ordered Ge0.125Si0.875 [P-43m], -2% uniaxial strain along [111] / PBE / volume: 20.5 Å³/atom
A15 AuTa3 / PBEsol / volume: 17.4 Å³/atom [experimental value: volume 17.78 Å³/atom (diffraction)]
PtSeS [P3m1], -1.5% biaxial strain in the (0001) plane / r2SCAN+D3(BJ) / volume: 19.9 Å³/atom
Cd2BiAsSe6 [P31m] / PBE / volume: 27.1 Å³/atom
SrBiO3 [P21/c], +4.5% biaxial strain in the (001) plane / PET-OMAD-S (machine-learned potential) / volume: 16.3 Å³/atom [experimental value: unstrained SrBiO3 (P21/c): volume 15.38 Å³/atom (diffraction)]
titanium monoaluminide (TiAl) [R-3m] / PBE / volume: 16.8 Å³/atom
zinc germanium dinitride (ZnGeN2) [R3m] / PET-OMAD-S (machine-learned potential) / volume: 11.5 Å³/atom [experimental value: ZnGeN2 (Pna21): volume 11.40 Å³/atom (diffraction)]
Mo3ZrSi8 [C222] / SevenNet-l3i5 (machine-learned potential) / volume: 14.3 Å³/atom
NbScSr4O8 [C2/m], -0.5% uniaxial strain along [010] / PET-OMAD-S (machine-learned potential) / volume: 14.4 Å³/atom
V2HfC2Si [P3m1] / PBE / volume: 12.1 Å³/atom
PdPtSi2 [Pmn21], +2% biaxial strain in the (010) plane / r²SCAN / volume: 15.3 Å³/atom
Co2VTi [Pmm2], -1.2% biaxial strain in the (001) plane / PET-OMAD-S (machine-learned potential) / volume: 11.8 Å³/atom
SnC3 [P-4m2], +1.6% uniaxial strain along [001] / PET-OMAD-S+D3(BJ) (machine-learned potential) / volume: 10.0 Å³/atom
ScWSiGe [Pmc21] / SevenNet-l3i5 (machine-learned potential) (remark: doubtful: it relaxed to a cell whose proportions differ from the given one's by over 8%) / volume: 16.1 Å³/atom
AuRbO2 [Cmcm] / PBE / volume: 23.4 Å³/atom [experimental value: volume 20.89 Å³/atom (diffraction)]
ordered W0.5Mo0.5O3 [Cmm2], +2% uniaxial strain along [100] / MACE-MPA-0 (machine-learned potential) / volume: 14.7 Å³/atom
Sn2Fe3Mn3N2 [P-4m2], +0.8% biaxial strain in the (100) plane / PBE / volume: 12.1 Å³/atom
GeSi2N4 [Pm], +1.5% uniaxial strain along [010] / PET-OMat-S (machine-learned potential) / volume: 11.4 Å³/atom
β-elemental tin, -3% biaxial strain in the (001) plane / GFN1-xTB (tight binding) / volume: 21.1 Å³/atom [experimental value: unstrained Sn (I41/amd): volume 27.06 Å³/atom (298 K, diffraction)]
SnAg3 [P-6m2] / PBE / volume: 20.0 Å³/atom [experimental value: SnAg3 (Pmmn): volume 18.49 Å³/atom (diffraction)]
Ti2CaBaO6 [P4/mmm], +1.2% biaxial strain in the (110) plane / rigid-ion Morse (force field) / volume: 12.3 Å³/atom
ordered Ge2.5Sn0.5N4 [Pm], +1% biaxial strain in the (100) plane / PET-OMat-S (machine-learned potential) / volume: 13.6 Å³/atom
La2PdNiGa4 [Amm2], +1% uniaxial strain along [010] / PET-OMat-S (machine-learned potential) / volume: 21.0 Å³/atom
ordered BiTe0.5Se0.5 [P3m1] / rVV10 / volume: 33.6 Å³/atom
GaNaOTe [R3m], at 2 GPa / MACE-MPA-0 (machine-learned potential) / volume: 17.6 Å³/atom
In3AlB2P6 [Cm] / PET-MAD-S 1.6 (machine-learned potential) / volume: 19.6 Å³/atom
ordered Na2S0.5Se0.5 [P4/mmm], -2% biaxial strain in the (001) plane / PET-MAD-S 1.6 (machine-learned potential) / volume: 23.7 Å³/atom
CoPSe3 [R-3], at 4 GPa / r2SCAN+rVV10 / volume: 18.4 Å³/atom
cobalt metal (Co) [Fm-3m] / SevenNet-0 (machine-learned potential) / volume: 10.9 Å³/atom [experimental value: volume 11.13 Å³/atom (291 K, diffraction)]
Hf2LaNaO6 [Amm2] / PBE / volume: 13.9 Å³/atom
Al2CuPt [P-3m1] / PET-OMAD-S (machine-learned potential) / volume: 15.9 Å³/atom
hexagonal gallium mononitride, +2% uniaxial strain along [1-100] / PBE / volume: 11.9 Å³/atom [experimental value: unstrained GaN (P63mc): volume 11.52 Å³/atom (diffraction)]